First-principles data

With GGA-PBE, we obtain for CoNi6Cu (space group P4/mmm) (remark: doubtful: it includes the strain energy of another functional's geometry) a formation enthalpy of 0.0 eV per atom.
With MACE-MPA-0 (machine-learned potential), we obtain for GaAl3O6 (space group R3) (+3% shear strain between [11-20] and [1-100]) an energy relative to the unstrained structure of 3.361 meV/atom and a τ_shear of 3.976 GPa.
With GGA-PBEsol, we obtain for ZnHgCdS3 (space group Imm2) a V/N of 23 A^3/atom.
With SCAN, we obtain for Pb3GeSn2 (space group P3m1) a formation enthalpy of 0.1 eV per atom.
With EAM (force field), we obtain for TaTi (space group P4/mmm) a V/N of 18 A^3/atom.
With GGA-PBEsol, we obtain for Al3Ga2P3As2 (space group R3m) an electron effective mass m* of 0.34 mₑ.
With HSEsol, we obtain for NbVAs2Cl2 (space group P2/m) a calculated band gap Eg of 0.0 eV.
Calculations on Co9TiTa2 (space group P-3m1) (uniaxially strained by +1.2% along [0001]) with SevenNet-l3i5 (machine-learned potential) yield an energy relative to the unstrained structure of 1.298 meV/atom and a stress along the uniaxial loading direction (positive for tension) of 2.851 GPa.
Calculations on AlN (space group P-6m2) with GGA-PBEsol (remark: doubtful: the gap is so narrow that the bands may be crossed or inverted) yield a calculated band gap Eg of 0.0 eV. In experiments on AlN (wurtzite, P63mc), the band gap is 6.2 eV (300 K, direct).
With HSE03, we obtain for MgZnTe2 (space group P3m1) (-1.6% biaxial strain in the (0001) plane) a calculated band gap Eg of 2.1 eV.
With PBEsol+D3, we obtain for hexagonal ZnSe (under biaxial strain of +1% in the (0001) plane) a calculated min. direct gap of 1.495 eV. In the lab, unstrained ZnSe (wurtzite, P63mc) shows a band gap of 2.8 eV.
Calculations on ordered Mg0.5Zn0.5O (space group Pm) (under biaxial strain of -1.5% in the (001) plane) with GGA-PBE yield a V/N of 12 A^3/atom.
Calculations on TiCaO3 (space group Pm-3m) (in the CaSnO3 lattice) with GGA-PBE (remark: doubtful) yield a directional harmonic mean hole mass ⟨1/mh*⟩⁻¹ of 1.304 mₑ.
Calculations on BiCuCl4 (space group C2/m) with LDA (VWN) yield a calculated band gap Eg of 0.6 eV.
Calculations on galena (PbS) (space group Fm-3m) (under biaxial strain of +2.25% in the (001) plane) with GGA-PBE yield a V/N of 28 A^3/atom. In the lab, unstrained PbS (Fm-3m) shows a volume of 26.15 Å³/atom (diffraction).
Calculations on HfFeLa2S6 (space group Fm-3m) with GGA-PBEsol yield a V/N of 20 A^3/atom.
With GGA-PBE, we obtain for a sheet of W2S3Te an electron effective mass m* of 0.45 mₑ.
With GGA-PBEsol, we obtain for Sn3TiO8 (space group C222) a formation enthalpy of -2.0 eV per atom.
With MACE-MPA-0 (machine-learned potential), we obtain for Ti2BiNaO6 (space group C2/m) a V/N of 16 A^3/atom.
With DFT-LDA, we obtain for PbSi3C2Ge2 (space group P3m1) (remark: doubtful: it includes the strain energy of another functional's geometry) a formation enthalpy of 0.2 eV per atom.
Calculations on rutile GeO2 (space group P4_2/mnm) (external pressure of 5 GPa) with GGA-PBEsol (remark: without LO-TO splitting) yield a top zone-centre optical mode of 844 cm-1. When GeO2 (rutile-type, P42/mnm) at ambient pressure is measured, the highest zone-centre phonon is 873 cm⁻¹ (300 K, micro-Raman spectroscopy).
Calculations on trigonal Se (uniaxially strained by +1% along [11-20]) with PBE+D3(BJ) (remark: doubtful: it relaxed to a cell whose proportions differ from the given one's by over 8%) yield a directional harmonic mean hole mass ⟨1/mh*⟩⁻¹ of 0.243 mₑ, an energy relative to the unstrained structure of 0.132 meV/atom and a stress along the uniaxial loading direction (positive for tension) of 0.210 GPa. Measurements on unstrained Se (trigonal, P3121) find a hole mass of 1.4 m_e (density-of-states).
With GGA-PBE, we obtain for AlYN2 (space group I4_1/amd) a V/N of 12 A^3/atom.
Calculations on Sn2CGe (space group P-4m2) (external pressure of 2 GPa) with PBE+D3(BJ)+SOC yield a V/N of 21 A^3/atom.